1. Li2HgSnTe4 in Pmn21: r2SCAN+rVV10 volume 32.6 A^3/atom
2. Y2O3 (yttria) in P63/mmc: r2SCAN compression modulus 143 GPa [experiment: Y2O3 (Ia-3): bulk modulus 146 GPa (powder, equation of state)]
3. Sr5P2O2 in Ima2: r2SCAN D_calc 3.78 g/cm³, E_hull (compound itself excluded from the hull) 36 meV per atom, cohesive energy (E_coh) 4.39 eV per atom
4. YZrO2N in Pna21: HSE06 theoretical direct gap Eg^dir 4.31 eV, theoretical electronic band gap Eg with SOC included 4.23 eV
5. La4Zn5P in Pmmn: r2SCAN D_calc 6.01 g/cm³, E_hull (compound itself excluded from the hull) 38 meV per atom, cohesive energy (E_coh) 3.28 eV per atom, Fermi-level density of states 0.83 per eV per atom
6. Pd9Pb in Cmmm: r2SCAN formation energy from the elements -0.11 eV per atom
7. ZrSbAs in Pnnm: r2SCAN D_calc 7.26 g/cm³, E_hull (compound itself excluded from the hull) 67 meV per atom, cohesive energy (E_coh) 4.52 eV per atom, Fermi-level density of states 0.20 per eV per atom
8. CrTiSiO5 in C2/c: r2SCAN+U D_calc 3.84 g/cm³
9. brannerite-type MnV2O6 in C2/m, (10-1) surface: r2SCAN+U valence band maximum below the vacuum level 6.61 eV
10. Mn2NiGa in P4/nmm: r2SCAN formation energy from the elements -0.24 eV per atom
11. CuHfO3 in P63cm: r2SCAN+U elastic shear modulus 58 GPa, E-modulus 159 GPa
12. Fe17O24 in Pm: r2SCAN+U maximum on-site magnetic moment 3.95 μB, spontaneous magnetization 0.36 T, ferromagnetic stabilization energy relative to the lowest competing magnetic order -166 meV per magnetic atom
13. MnCoGe2 in P21/m: r2SCAN magnetic moment 1.01 μB/atom
14. BaCu4O5 in C2/m: r2SCAN theoretical electronic band gap 0.33 eV
15. Ti2TaCN2 in Immm: r2SCAN volume 10.1 A^3/atom
16. LaNbF7 in P21/c: PET-MAD, harmonic, on a structure that the potential relaxed and DFT didn't lowest zone-center optical phonon frequency (MLIP, imaginary shown as negative) 48 1/cm, highest Γ-point phonon frequency without LO-TO splitting (machine-learning potential) 592 1/cm, MLIP-predicted frequency of the softest cell-doubling mode (negative for an unstable mode) 30 1/cm, frequency of the most unstable phonon mode with a machine-learned interatomic potential (negative, or 0 if all modes are stable) 0 1/cm, highest phonon wavenumber calculated with a machine-learning force field 592 1/cm, MLIP-predicted mean phonon wavenumber 272 1/cm
17. tapiolite-(Mn) (manganese tantalate): r2SCAN+U formation energy from the elements -2.99 eV per atom
18. ZrTiVMn3 in P63mc: r2SCAN volume 15.3 A^3/atom
19. BeSn2N2 in P212121: r2SCAN theoretical electronic band gap 0.00 eV
20. Ag3Fe3Sc2O3F12 in R32: r2SCAN energy gain of the lowest magnetic state found (collinear or noncollinear) over the trial's own order 13.8 meV per magnetic atom, energy gain of noncollinear order at fixed geometry 22.5 meV per magnetic atom, angle between the closest noncollinear magnetic moments 120 degrees, energy lowering from the most stable collinear to a non-collinear spin structure 13.8 meV per magnetic atom, stabilisation energy of non-coplanar magnetic order with respect to the lowest-energy planar or collinear order 0.0 meV per magnetic atom, energy of the FM state above the lowest magnetic order (collinear or noncollinear) 283 meV per magnetic atom
21. Bi2SnO4 in P21: r2SCAN+rVV10 formation energy from the elements -1.33 eV per atom
22. HfMnGe in Pnma: r2SCAN magnetic moment 0.00 μB/atom
23. BiNbSbSe6 in P-1: r2SCAN volume 27.4 A^3/atom
24. BaYCuO3 in P21/m: r2SCAN theoretical electronic band gap 2.42 eV
25. YBiO in R-3m: r2SCAN+rVV10 magnetic moment 0.00 μB/atom
26. PbHg2F6 in P321, (10-10) surface: r2SCAN γ_surf 0.27 J m⁻²
27. Cs3FeI3Br2F in Pc: HSE06 magnetic moment 0.00 μB/atom
28. La3AgO5 in Pbcm: r2SCAN magnetic moment 0.00 μB/atom
29. HgGe2Bi2 in P-3m1: r2SCAN+rVV10 D_calc 8.09 g/cm³, E_hull (compound itself excluded from the hull) 178 meV per atom, cohesive energy (E_coh) 2.61 eV per atom, Fermi-level density of states 0.16 per eV per atom
30. CuNi2PtO5 in C2/m: r2SCAN+U D_calc 7.90 g/cm³, E_hull (compound itself excluded from the hull) 63 meV per atom
31. CoPb in Immm: r2SCAN (remark: the magnetic order is undecided) maximum on-site magnetic moment 2.00 μB, spontaneous magnetization 0.50 T, Fermi-level spin polarization magnitude 42 %, ferromagnetic stabilization energy relative to the lowest competing magnetic order 1 meV per magnetic atom
32. Sr2CoRh2 in P-3m1: r2SCAN magnetic moment 0.00 μB/atom